{"compound": "BeOsPb", "space_group": "I4mm", "method": "PBEsol", "atomic volume [Å³/atom]": 16}
{"compound": "BiInTe3", "space_group": "P21/m", "method": "BLYP+D3", "atomic volume [Å³/atom]": 38}
{"compound": "AlB2-type WB2", "space_group": "P6/mmm", "method": "PET-OMAD-S (machine-learned potential)", "atomic volume [Å³/atom]": 9, "observed": "volume 8.03 Å³/atom (diffraction)"}
{"compound": "ZnSi", "space_group": "R-3m", "method": "HSE06", "remark": "doubtful: it relaxed to a cell whose proportions differ from the given one's by over 8%", "atomic volume [Å³/atom]": 15}
{"compound": "ordered Cd0.25Hg0.75Te", "space_group": "I-42m", "system": "external pressure of 1 GPa", "method": "Stillinger-Weber (force field)", "atomic volume [Å³/atom]": 33}
{"compound": "HfO3Zn", "space_group": "Pnma", "method": "MACE-MPA-0 (machine-learned potential)", "atomic volume [Å³/atom]": 12}
{"compound": "AlBP2", "space_group": "R3m", "system": "external pressure of 6 GPa", "method": "r2SCAN-L", "atomic volume [Å³/atom]": 15}
{"compound": "LaYO3", "space_group": "C2/m", "method": "LDA", "atomic volume [Å³/atom]": 14}
{"compound": "L11 PdPt", "space_group": "R-3m", "method": "r2SCAN", "atomic volume [Å³/atom]": 15}
{"compound": "Cu3Hf3MoTi3W2", "space_group": "Imm2", "method": "PBEsol", "atomic volume [Å³/atom]": 16}
{"compound": "GeCd2Zn3O6", "space_group": "R3", "method": "vdW-DF3-opt1", "atomic volume [Å³/atom]": 13}
{"compound": "AlCu3In2O6", "space_group": "C2/m", "method": "PET-OMat-S (machine-learned potential)", "atomic volume [Å³/atom]": 13}
{"compound": "SrHfO3 (strontium hafnate)", "space_group": "Cmcm", "system": "ε_biax = -1% in the (001) plane", "method": "r2SCAN", "atomic volume [Å³/atom]": 14}
{"compound": "AlNbRu", "space_group": "P-6m2", "method": "rev-vdW-DF2", "atomic volume [Å³/atom]": 16}
{"compound": "thortveitite-type scandium pyrogermanate", "system": "ε_biax = +0.75% in the (100) plane", "method": "MACE-MPA-0+D3(BJ) (machine-learned potential)", "atomic volume [Å³/atom]": 13}
{"compound": "GeLa2Rh", "space_group": "Amm2", "method": "PET-OMat-S (machine-learned potential)", "atomic volume [Å³/atom]": 26}